TlScS2 (P63/mmc): theory against experiment

Lattice constant a
- expt.: 3.761 Å (powder)
- calculated, r2SCAN meta-GGA: 3.785 Å
- calculated, DFT (PBEsol): 3.728 Å
- calculated, DFT (PBE): 3.804 Å

Band gap
- expt.: 1.51 eV (optical)
- calculated, HSE06 hybrid DFT: 1.44 eV
- calculated, r²SCAN+rVV10: 1.15 eV
- calculated, revTPSS: 0.91 eV
- calculated, B3LYP: 1.93 eV
- calculated, DFT (PBEsol): 0.76 eV
- calculated, GW (G0W0@PBEsol): 1.38 eV
- calculated, G0W0 with spin-orbit coupling: 1.63 eV
- calculated, GW (G0W0@PBE): 1.49 eV
- calculated, GLLB-SC: 2.00 eV
- calculated, r2SCAN meta-GGA: 1.20 eV
- calculated, DFT (PBE): 0.95 eV
- calculated, GW (G0W0@r²SCAN): 1.82 eV
- calculated, DFT-LDA: 0.78 eV
- calculated, rSCAN: 1.17 eV

Lattice constant c
- expt.: 14.942 Å (powder)
- calculated, DFT (PBEsol): 14.73 Å
- calculated, DFT (PBE): 15 Å
- calculated, r2SCAN meta-GGA: 14.96 Å